Computed values

1. ordered ZnS$_{0.4}$Se$_{0.4}$Te$_{0.2}$ in I$\bar{4}$m2, No. 119, +1% [001] uniaxial strain: SCAN calculated energy gap 1.6 eV
2. 6H-silicon carbide in P6$_3$mc, No. 186, P63mc starting geometry (form 2): PBE+D3(BJ) E − E(P63mc, form 1) -0.07 meV atom⁻¹
3. MnFeCo$_3$Ni$_3$ in P$\bar{4}$m2, No. 115, -2% (001) biaxial strain: PBEsol volume per atom 10 Å3/atom
4. LaYSc$_2$O$_6$ in P$\bar{3}$m1, No. 164, +3% (10$\bar{1}$0) biaxial strain: PBE hole effective mass (harmonic mean over directions) 1.627 mₑ, energy difference ΔE with respect to the unstrained lattice 15.69 meV atom⁻¹, average in-plane normal stress (+ tensile, − compressive) 5.793 GPa
5. Ga5PAs4 in I-4m2: PBE hole effective mass (harmonic mean over directions) 0.069 mₑ
6. chromium antimonide in Pnma, No. 62, under 10 GPa pressure: PBEsol volume per atom 17 Å3/atom [experiment: CrSb (P63/mmc) at ambient pressure: volume 19.88 Å³/atom (diffraction)]
7. VNbO$_4$ in Pmma, No. 51, uniaxial [010] strain of +3%, laterally clamped: LDA magnetic moment per atom 0.3 μB/atom
8. m-zirconia, -3% (001) biaxial strain: rigid-ion Morse (force field) energy difference ΔE with respect to the unstrained lattice 33.32 meV atom⁻¹, average in-plane normal stress (+ tensile, − compressive) -14.60 GPa